Simulation summary

Task: estimate the PET-MAD-S 1.6 (machine-learned potential) result for ZrTi2Nb2N5 (R3m).
Answer: energy of formation -1.62 eV/atom

Task: estimate the DFT-PBEsol result for ordered Ba$_{0.5}$Sr$_{0.5}$HfO$_3$ (P4/mmm, No. 123) (ε$_{biax}$ = +1.6% in the (110) plane).
Answer: volume 14.3 Å³/atom

Q: What does HSE06@PBE give for ordered Hf$_{0.6}$Zr$_{0.4}$S$_{0.6}$Se$_{1.4}$ (P3m1, No. 156) (ε$_{biax}$ = +1.5% in the (0001) plane)?
A: The calculated smallest direct gap is 2.024 eV.

Q: What does DFT-PBE give for TmNi₂B₂C (I4/mmm) (shear strain of +1.5% between the [001] and [100] directions)?
A: The net moment is 0.24 μB/atom.

Task: estimate the r2SCAN+rVV10 result for Ni2Au2CdGe (P-6m2).
Answer: density of states within about 0.2 eV of the Fermi level 0.581 states/eV per atom

Q: What does PET-OMat-S (machine-learned potential) give for FeSi2 (P4/mmm) (-0.75% uniaxial strain along [100])?
A: The volume is 12.5 Å³/atom.
When unstrained FeSi2 (P4/mmm) is measured, the volume is 12.88 Å³/atom (diffraction).

Task: estimate the DFT-PBE result for NbFeSb (F-43m).
Answer: volume 17.6 Å³/atom

Task: estimate the DFT-PBEsol result for Li$_3$Ag (P6$_3$/mmc, No. 194).
Answer: energy of formation -0.12 eV/atom